Calculated properties

formula	space group	functional	remark	elastic constant C33 [GPa]	elastic constant C44 [GPa]	elastic constant C66 [GPa]	measured
hexagonal chromium(I) hydride	P6₃/mmc	r2SCAN	-	197	109	101	-
antifluorite sodium monosulfide	-	vdW-DF3-opt2	-	56.2	18.4	18.4	C44 = 21.3 GPa (antifluorite)
L12 Cu3Au	Pm-3m	vdW-DF3-opt2	-	189	68.2	68.2	C44 = 68 GPa (L1_2, single crystal, 298 K)
famatinite-type Cu₃SbSe₄	-	r²SCAN+D3	-	87.8	33.3	31.6	-
orthorhombic CuFe₂S₃	-	AM05	it relaxed far from the starting structure	117	33.6	29.1	-
Cu (copper)	-	LDA	-	234	100	100	C44 = 75.6 GPa (fcc, single crystal, 298 K), C66 = 75.2 GPa (single crystal)
GdAl2	Fd-3m	RPBE	-	154	55.2	55.2	C44 = 64.61 GPa (4 K, measured elastic constants)
ceria (ceric oxide)	-	PBE0	-	403	55.7	55.7	C44 = 60 GPa (Brillouin scattering)
europium iron garnet (EuIG)	-	PBEsol	-	212	57.3	57.3	C44 = 76.2 GPa (ultrasonic velocities)
mullite-type PbAlO(BO₃)	-	r2SCAN	-	151	92.2	61.6	-
B32 LiIn	-	r²SCAN+D4	-	51.1	39.1	39.1	C44 = 26.66 GPa (single crystal, 293 K, ultrasonic)
YCu₂	Imma	rev-vdW-DF2	-	123	16.7	18.5	-
B2 TiFe	-	PBEsol	-	418	78.2	78.2	C44 = 74.9 GPa (B2 (CsCl type), ultrasonic resonance and velocity)
rock-salt TiC	Fm-3m	LAK	-	534	190	190	C44 = 178 GPa (halite, single crystal)
diamond (carbon)	-	BLYP	-	1024	529	529	C44 = 577.4 GPa (diamond, single crystal, Brillouin scattering)
cubic Laves phase yttrium dialuminide	-	PBE+D3	-	188	62.4	62.4	-
BIBO (BIBO)	-	revTPSS	-	120	6.2	65.6	-
sylvanite AgAuTe₄	-	revTPSS	-	87.4	15.8	32.0	-
scheelite-type calcium molybdenum oxide	-	vdW-DF-cx	-	127	34.7	42.5	C33 = 128.2 GPa (tetragonal, single crystal, 298 K), C44 = 36.9 GPa (tetragonal 4/m, single crystal), C66 = 46.1 GPa (single crystal, 293 K)
zinc-blende ZnSe	F-43m	RPBE	-	72.7	35.0	35.0	C44 = 44.1 GPa (298 K)
topaz-OH (Al₂SiO₄(OH)₂)	Pnma	B3LYP	-	278	104	95.8	-
beta-dipotassium sulfate	-	rVV10	-	65.5	13.5	21.1	-
orthorhombic OsB2	Pmmn	rev-vdW-DF2	-	760	193	191	-
CuSe₃Br	Pmna	SCAN	-	51.3	14.9	5.4	-